DFT results

Li3P (trilithium phosphide) (P6/mmm, #191) by LDA -> mean atomic volume 19.2 Å³ per atom [lab value: Li3P (P63/mmc): volume 14.63 Å³/atom (167 K, diffraction)]